DFT results

PBEsol predicts that Ho2NiPd2Sb2 (P-4m2, tetragonal) has a heat of formation of -0.88 eV/atom.
r²SCAN predicts that BaSnI (R-3m, rhombohedral) has a V/N of 44.0 Å³/atom.
r²SCAN predicts that MgCu2-type ZrFe2 has a heat of formation of -0.20 eV/atom. In experiments on ZrFe2 (Fd-3m), the formation enthalpy is -75 kJ/mol (298.15 K, value recommended from a review of earlier thermodynamic measurements).
Our DFT code (r2SCAN) gives C impurity in strained Si(001) under Br (ε = −1.5%, Δμ_Br = −0.48 eV) an E_surf of 0.840 J/m^2, a clearing chemical potential of -1.05 eV, an average surface stress τ_avg of 0.00138 N/m, a distance to the nearest phase transition of 0.55 eV and a segregation energy ΔE_seg of -0.260 eV.
r²SCAN predicts that the (1 1 0) CaRu2B2 surface (Fddd, orthorhombic) has an E_vac − E_F of 4.33 eV.
HSE06 predicts that HgZn2F6 (Pnma, orthorhombic) has a calculated E_g (direct) of 4.30 eV.
r2SCAN, averaged at 300 K gives Ca2CdBr6 (R-3, rhombohedral) a ⟨m_h*⟩ of 1.74 m_0.
HSE06+D3 predicts that Zn2ZrTiN4 (Pm, monoclinic) has a calculated band gap of 2.59 eV.
Our DFT code (PBEsol) gives In2O3: In2O3 with 4 O added, in charge state −2, structure 81c8f2 an energy relative to the starting structure of -0.13 eV.
r²SCAN gives K2CdGeO4 (I-4, tetragonal) a V/N of 16.6 Å³/atom.
DD-r2SCANH gives CaO a smallest vertical gap relative to the band gap E_g, both from DD-r2SCANH of 0.43 eV.
r2SCAN+rVV10 predicts that the (1 0 0) MgSiI4 surface (P2/c, monoclinic) has an ionisation potential from a semi-local functional of 5.51 eV and an E_vac − E_CBM (semilocal DFT) of 3.12 eV.
r2SCAN+rVV10 gives AcBO3 (P2_1/m, monoclinic) a calculated band gap of 5.00 eV.
r2SCAN+rVV10 predicts that RbCuCl2 (I4/mcm, tetragonal) has a density of 3.32 g cm⁻³ and an E_coh of 3.35 eV/atom.
VASP (PBE, rigid bands) gives CH3|Si4|CH3 at +1% strain with 19×10¹² electrons per cm² a band gap change due to the Stark effect of -36 meV, an applied gate voltage of 3.13 V and a capacitance-equivalent oxide thickness of 1.73 nm.
PBE predicts that CsLiIr4Si4 (P4/mmm) has a density of 8.34 g cm⁻³, an E_hull (compound itself excluded from the hull) of 15 meV/atom, an E_coh of 5.57 eV/atom and a DOS at E_F of 0.17 per eV per atom.
r²SCAN gives the (0 0 1) Zr2Ni surface (I4/mmm, tetragonal) (without spin polarization) an E_vac − E_F of 4.12 eV.
HSE06+D3 predicts that Nb2(TeO6)(SeO3)2 (P-1, triclinic) (without spin polarization) has a calculated band gap of 4.27 eV.
PBE predicts that LiPt2Al (Fm-3m) has a V/N of 13.6 Å³/atom.
HSE06 gives TlBO3 (P6322) a calculated E_g (direct) of 3.00 eV.
r2SCAN+rVV10 predicts that KF (Fm-3m) has a heat of formation of -2.97 eV/atom. Experiment gives it a formation enthalpy of -568.7 kJ/mol (298 K, thermochemical table).
r2SCAN+rVV10 predicts that Tl2CuAlCl6 (R3, rhombohedral) has a magnetization M of 0.00 μ_B/atom.
r²SCAN gives Ti4N5 (C2/m, monoclinic) a DOS at E_F of 0.21 per eV per atom.
r²SCAN predicts that U3Si2 (P4/mbm) has a calculated band gap of 0.00 eV. As measured, it has a band gap of 0 eV (β, D5a, metallic, no gap).
PBEsol predicts that AcAlSi (P-6m2) has a V/N of 24.3 Å³/atom.
LDA predicts that Pb3Cl2F4 (I4/mmm) has a calculated E_g (direct) of 3.67 eV.
r²SCAN predicts that Li7AlTa2O10 (P-1, triclinic) has an electron self-trapping energy of 1.12 eV, an energy of the self-trapped electron level below the conduction band edge of 2.61 eV and a Ta-site electron polaron level below the conduction band edge of 2.61 eV.
r²SCAN gives BiMg2VO6 (Cmcm, orthorhombic) a magnetization M of 0.00 μ_B/atom.
HSE06 defect energies in mass action gives aluminum-doped 4H-SiC with a doping concentration of 10^20.5 cm⁻³, grown at 2200 °C, an anion share of 1 and a hydrogen pressure of 10^−0.5 bar (remark: hydrogen from H2 or its compound with the anion, whichever gives it the lower chemical potential) a log₁₀(p/cm⁻³) of 19.75 and a supersaturation of the dopant of 0.206 eV.
r2SCAN+rVV10 predicts that PtPbBi (F-43m, cubic) has a heat of formation of -0.17 eV/atom.
r2SCAN+rVV10 gives RbLi2Sb (Fm-3m, cubic) a V/N of 25.0 Å³/atom.
RPBE predicts that the (10-17) Hf3Mo2C4 surface (R-3m, rhombohedral) has a DFT (RPBE) adsorption energy for H* of -0.67 eV.